Crystal	Space group	Case	Theory	Remark	Theoretical band gap [eV]	experimental value
Ca2VN3	C2/c	+0.75% biaxial strain in the (001) plane	LDA	-	1.66	-
NiRh2	P-3m1	-	r²SCAN	-	0.00	-
Ag3LiCl4	P-43m	(001) biaxial strain, ε = -3%	LDA	-	1.62	-
Ti5C2N3	I4/mmm	-	PBE	-	0.00	-
Li2ClBr	P3m1	+2% biaxial strain in the (0001) plane, other dimensions held	RPBE	-	5.44	-
1T-HfSe2	-	shear strain of +0.75% between the [11-20] and [0001] directions	B3PW91	doubtful: the step to a band edge, which was taken from another method's bands, may not hold here	1.43	unstrained HfSe2 (P-3m1): band gap 1.13 eV
AlGaBAs3	P3m1	(0001) biaxial strain, ε = -0.8%	HSE06@PBE	-	0.91	-
2H-SnS2	-	-	HSE06@PBE	-	2.05	band gap 2.48 eV (2H polytype, hexagonal layered, single crystal, 0 K, FTIR optical absorption)